Calculated properties

When matlockite-type BaFCl (sheared by +1.2% between the [001] and [110] axes) is calculated with r²SCAN+D4, the energy relative to the unstrained cell is 0.225 meV/atom and the shear stress is 0.259 GPa.
When bismuth(III) phosphate (BiPO$_{4}$) (Cmcm) is calculated with DD-RSH-CAM, the theoretical smallest direct gap is 6.803 eV.
We ran r2SCAN on LiTiRhPb (F-43m) (remark: doubtful) and found that its mean electron effective mass is 4.70 electron masses.
We ran LDA on Mg$_{4}$GeTe$_{3}$S$_{2}$ (Cm) (remark: doubtful: it includes the strain energy of another functional's geometry) and found that its formation energy is -0.88 eV per atom.
We ran PET-OMAD-S (machine-learned potential) on ordered AgI$_{0.5}$Cl$_{0.5}$ (P4/mmm) and found that its volume is 23.8 Å³ per atom.
When SnSr$_{2}$ (Fm$\bar{3}$m) is calculated with PBEsol+SOC, the hole mass (harmonic mean over directions) is 0.430 m_e.
When hexagonal lanthanum(III) oxide (P$\bar{3}$m1) is calculated with PBEsol, the volume is 16.0 Å³ per atom. Experiment gives La2O3 (Ia-3) a volume of 18.62 Å³/atom (diffraction).
We ran r2SCAN on Ta$_{4}$N$_{2}$PAs (P$\bar{6}$m2) and found that its density of states within about 0.2 eV of the Fermi level is 0.450 states/eV per atom.
When Ca2Mg2Si3Ge3 (Pm) is calculated with OFR2 (remark: doubtful: it includes the strain energy of another functional's geometry), the formation energy is -0.19 eV per atom.
When ordered Al$_{0.5}$In$_{1.5}$SbBi (Fmm2) is calculated with PBEsol, the transverse speed of sound in a polycrystal is 1.718 km/s and the elastic Debye temperature is 175.3 K.
We ran HSE06 on barium yttrium tantalate (Ba$_{2}$YTaO$_{6}$) (C2/m) (cell parameters taken from Ba$_{2}$LaTaO$_{6}$) and found that its theoretical band gap is 4.85 eV. In experiments on unstrained Ba2YTaO6 (Fm-3m), the band gap is 4.6 eV (powder, diffuse reflectance).
When LiTaIrAl (F-43m) (+4.5% biaxial strain in the (001) plane, other dimensions held) is calculated with r²SCAN+D3(BJ) (remark: without LO-TO splitting), the highest zone-center phonon frequency is 423 cm⁻¹.